Compound; Space group; System; Theory; Remark; Result; observed
perovskite BaZrS3; Pnma; -; PET-OMAD-S (machine-learned potential); -; ΔEf -1.9 eV/atom; -
ZrTi2N3; #10; -; MACE-MPA-0 (machine-learned potential); -; ΔEf -1.7 eV/atom; -
Al4P3As; Amm2; -; MS2; -; mean atomic volume 21 A^3/atom; -
β-antimony(III,V) oxide; #15; (110)-oriented surface, 10.1 Å film; PBE; -; WF 5.8 eV; -
ordered Sn0.5Si0.5O2; #20; -; PBEsol; -; theoretical bandgap energy 2.9 eV; -
ordered Ga0.5In1.5O3; #8; -; PBE0@PBE; -; theoretical bandgap energy 3.3 eV; -
TiCoSi4; Amm2; -; LDA; doubtful: it includes the strain energy of another functional's geometry; ΔEf -0.4 eV/atom; -
ordered In0.5Ga0.5S; -; 2D sheet; r²SCAN; -; conduction-band effective mass 0.24 m₀; -
barium metaniobate; #162; -; MACE-MPA-0 (machine-learned potential); -; mean atomic volume 16 A^3/atom; BaNb2O6 (P21/c): volume = 13.86 Å³/atom (diffraction)
orthorhombic cobalt ditelluride; -; (010)-oriented surface, 6.3 Å film; PBE; doubtful; magnetic moment 0.3 μB per atom; -
SnPtS3Se; #156; As incorporated on the Se sublattice, under -0.8% of biaxial strain in the (0001) plane (on the ordered crystal's own axes), 1 in 4; PBE; doubtful: the moment doesn't fit the electron count, so bands are partly filled on this k-mesh; "theoretical largest energy gap near the Fermi level 0.218 eV; theoretical E_gap (HOMO-LUMO) 0.000 eV"; -
ordered Sn0.2Si0.8C; #160; neutral native C interstitial, 30-atom cell, from the pure elements; vdW-DF2; doubtful: it includes the strain energy of another functional's geometry; formation energy 5.8 eV; -
ZrTiO4; I-4m2; (100) surface, 7.8 Å film; HSEsol; -; electron affinity χ 3.5 eV; -
Ba2ZrTiO6; P4mm; Cl substituting for O (next to 2 Zr), 1 in 24; RPBE; doubtful: it includes the strain energy of another functional's geometry; substitutional energy 4.2 eV; -
Cd6SSe2Te3; P3m1; neutral Cd vacancy (site 2 of 6), 36-atom cell; PBEsol; -; "average displacement of first-nearest-neighbor atoms away from the defect site -0.172 Å; maximum atomic displacement in the host lattice 0.368 Å"; -
gadolinium(III) chloride; #176; (0001)-oriented surface, 8.1 Å film; r²SCAN; -; valence band maximum below the vacuum level 8.5 eV; -